compound & space group & case & method & result & measured \\
\hline
CuTa2Sb3 & P-4m2 & - & PET-OMAD-S (machine-learned potential) & C44 84.63 GPa; Poisson's ratio (Voigt–Reuss–Hill average) 0.268; aggregate compressional wave velocity V_P 4.551 km/s; aggregate shear-wave velocity V_S 2.561 km/s; Debye temperature Θ_D from the average sound velocity 316.6 K & - \\
SiO₂ & Ama2 & at 4 GPa & Vashishta (force field) & V/N 12.9 Å^3/atom & SiO2 (P3221) at ambient pressure: volume = 12.57 Å³/atom (diffraction) \\